First-principles data

## AlN [F-43m], -1.5% biaxial strain in the (001) plane
WC results
mean atomic volume: 10 A^3/atom
experimental value: unstrained AlN (P63mc): volume = 10.43 Å³/atom (diffraction)

## beta-Bi2Pd
DFT-HSE06 results
enthalpy of formation: -0.3 eV per atom

## Sc3GaAl2N6 [P-3m1]
vdW-DF-cx results
calculated smallest valence-to-conduction band gap at the same k-point: 1.901 eV

## Na3Ir3Se5S [Cm]
DFT-PBEsol results
remark: doubtful
static ε_r: 16